MgAl2S4 (R-3m, No. 166) by BEEF-vdW → mean atomic volume 21.6 Å³ per atom; vs measured: MgAl2S4 (Pnma): volume 19.10 Å³/atom (diffraction)